Computed values

| Crystal | Symmetry | Case | Functional | Computed VBM–CBM gap [eV] | lab value |
|---|---|---|---|---|---|
| InGaCdO4 | R3m | - | WC | 0.6 | - |
| lithium niobite (LiNbO2) | - | pressure: 3 GPa | mBJ | 1.9 | - |
| CdSnO2 | P4/nmm | pressure: 1.5 GPa | r2SCAN+rVV10 | 1.0 | - |
| rutile GeO2 | P42/mnm | -4.5% [001] uniaxial strain, lateral dimensions fixed | PBE+D3(BJ) | 2.0 | unstrained GeO2 (rutile, P42/mnm): band gap = 4.68 eV (10 K, optical absorption) |
| alpha-AlF3 | R-3c | pressure: 8 GPa | PBEsol | 8.2 | AlF3 (R-3c) at ambient pressure: band gap = 11.0 eV (approximate value) |
| ScGaN2 | R3m | pressure: 1.5 GPa | GLLB-SC | 3.7 | - |
| LaIrGe | I41md | in the LaAlGe lattice | r2SCAN+SOC | 0.0 | unstrained LaIrGe (tI12 (LaPtSi), I41md): band gap = 0 eV (a metal, no gap) |
| Hf2WN3 | Immm | at 12 GPa | revPBE | 0.0 | - |
| cubic perovskite CsSnI3 | - | uniaxially strained by +1.2% along [111] | HSE06@PBE | 0.8 | - |
| Li2SrTa2S7 | I4/mmm | at 2 GPa | AM05 | 0.0 | - |
| ScIn2AlO6 | Cm | - | HSE03 | 4.0 | - |
| YAlN2 | P4/mmm | in the YScN2 lattice | PBE | 0.0 | - |
| Ga3PAs2 | P3m1 | - | GW (G0W0@LDA) | 1.2 | - |
| PbZrBr6 | P312 | - | LDA | 2.4 | - |
| WMoS4 | R3m | - | LDA | 0.8 | Mo0.5W0.5S2 (R3m): optical gap = 1.87 eV (nanostructure, 1 layer, 295 K, reflectance contrast) |
| Co3Pt2Cu3 | P4mm | +3.6% [001]/[110] shear strain | PBEsol | 0.0 | - |
| LiAgCl2 | R3m | - | optB88-vdW | 2.3 | - |
| SrMgF4 | P4/mmm | - | HSE06@PBE | 7.8 | - |
| HfZr4O10 | R-3m | - | PBEsol | 3.4 | - |
| Zn2STe | P-4m2 | -1% biaxial strain in the (001) plane | PBEsol | 0.8 | unstrained ZnS0.5Te0.5 (alloy): band gap = 2.36 eV |
| CoNi3Si8 | I4/mmm | - | LDA | 0.0 | - |
| perovskite RbMnF3 | Pm-3m | - | r2SCAN | 3.7 | - |
| Sn2Ge3SiN8 | Cm | uniaxially strained by -2.4% along [001] | HSE06@PBE | 2.5 | - |
| MnMoGe2 | P21 | biaxial ε_∥ = -1%, (001) plane | PBE | 0.0 | - |
| ZnSe | P4/nmm | - | GW (G0W0@LDA) | 2.5 | ZnSe (sphalerite, F-43m): band gap = 2.58 eV (at Γ) |
| Bi2RuCoO6 | C2/m | at 3 GPa | HSE06 | 0.0 | - |
| Cs2ClBr | P4/mmm | - | GW (G0W0@LDA) | 7.0 | - |
| tetragonal rutile SnO2 | - | +1.5% [100]/[001] shear strain | GW (G0W0@PBE) | 1.7 | unstrained SnO2 (tetragonal, P42/mnm): band gap = 3.6 eV |
| Ga3AlN4 | P3m1 | at 5 GPa | HSE06@PBE | 3.9 | Al0.25Ga0.75N (alloy): optical gap = 4.2 eV (film, nanostructure, 10 K, approximate absorption edge, waveguide layer in GaN quantum dot heterostructure, photoluminescence excitation) |
| WMo3S6Se2 | P3m1 | - | PBE0 | 1.6 | - |
| CdPtH6 | R-3 | pressure: 6 GPa | HSE06@PBE | 2.1 | - |
| B6PSb5 | P3m1 | - | HSE06@PBE | 1.1 | - |